Computed values

Mg2WB6 (P6/mmm, #191), ε_biax = -1% in the (0001) plane by PET-OMat-S (machine-learned potential) → V/N 9.1 Å³/atom
WMo2N3 (P-6m2, #187) by PET-MAD-S 1.6 (machine-learned potential) → V/N 10.0 Å³/atom
1T-NbSe2 (P-3m1), -3% biaxial strain in the (0001) plane by PBE+D3(BJ) → V/N 19.8 Å³/atom; vs measured: unstrained NbSe2 (P-6m2): volume 21.56 Å³/atom (diffraction)
GeSn2N4 (Pm, #6), P = 2 GPa by PET-OMAD-S (machine-learned potential) → V/N 14.5 Å³/atom
ReMoSTe3 (P3m1) by rVV10 → V/N 24.1 Å³/atom
Sr2HfTiO6 (P4/mmm, #123), uniaxial strain ε = -0.5% along [100] by DFT-r2SCAN → V/N 12.9 Å³/atom
Cd2ZnTe3 (P3m1, #156) by MACE-MPA-0 (machine-learned potential) → V/N 34.4 Å³/atom
alpha-Ti3C2Si by DFT-PBE → V/N 12.1 Å³/atom; vs measured: volume 12.06 Å³/atom (diffraction)
Na3NbO8 (I-42m, #121) by DFT-PBEsol → V/N 12.4 Å³/atom
LaScAl2O6 (P4/mmm, #123) by MACE-MPA-0+D3(BJ) (machine-learned potential) → V/N 10.2 Å³/atom
Hf4S7Se (P3m1), -2.25% biaxial strain in the (0001) plane by r2SCAN+rVV10 → V/N 21.9 Å³/atom
Ru (Fm-3m) by SevenNet-0 (machine-learned potential) → V/N 13.9 Å³/atom; vs measured: Ru (P63/mmc): volume 13.57 Å³/atom (diffraction)
Na2O (Pn-3m, #224) by PBE+U → V/N 21.4 Å³/atom; vs measured: Na2O (Fm-3m): volume 14.25 Å³/atom (diffraction)
GaBNP (P3m1, #156) by rSCAN → V/N 11.9 Å³/atom
TaNbN2 (C2, #5) by PET-OMat-S+D3(BJ) (machine-learned potential) → V/N 10.8 Å³/atom
SrHfB4C4 (P4/m) by PET-OMAD-S (machine-learned potential) → V/N 9.8 Å³/atom